When Au3In in Pm-3m, no. 221 is calculated with vdW-DF, the mean atomic volume is 20.3 Å³/atom. Experiment gives Au3In (Pmmn) a volume of 17.98 Å³/atom (diffraction).

We ran DFT (PBEsol) on Lu2Rh3Ge in R-3m, no. 166 and found that its ρ_0λ within the basal plane is 22.34 10⁻¹⁶ Ω m², its c-axis resistivity–mean free path product is 6.583 10⁻¹⁶ Ω m², its VRH Poisson's ratio is 0.322, its v_L (polycrystal) is 4.557 km s⁻¹, its transverse elastic wave velocity in the polycrystal is 2.333 km s⁻¹ and its Θ_D (elastic) is 304.4 K.